Formula, Symmetry, Case, Theory, Remark, Highest zone-center phonon frequency [cm⁻¹], observed
orthorhombic tridymite (silicon(IV) oxide), "C2221, #20", under biaxial strain of +0.5% in the (001) plane, r2SCAN, without LO-TO splitting, 1259, unstrained SiO2 (P42/mnm): highest zone-centre phonon 966.2 cm⁻¹ (Raman)
Sr4ZnAu, "P4/mmm, #123", -, r2SCAN, without LO-TO splitting, 121, -
In2Ga5P7, "I-4m2, #119", -, PET-OMAD-S (machine-learned potential), without LO-TO splitting, 364, -
Cu2STe, "I-42d, #122", -, PBEsol, without LO-TO splitting, 334, -
CaLuSeS, R3m, -, r2SCAN, without LO-TO splitting, 282, -
NbNi2, "Immm, #71", "+3.6% (001) biaxial strain, out-of-plane dimension fixed", r2SCAN, without LO-TO splitting, 210, -
Na2ScO6I, "R-3, #148", -, r2SCAN, without LO-TO splitting, 819, -
HgSbO2I, "P21/m, #11", -, r2SCAN, without LO-TO splitting, 590, -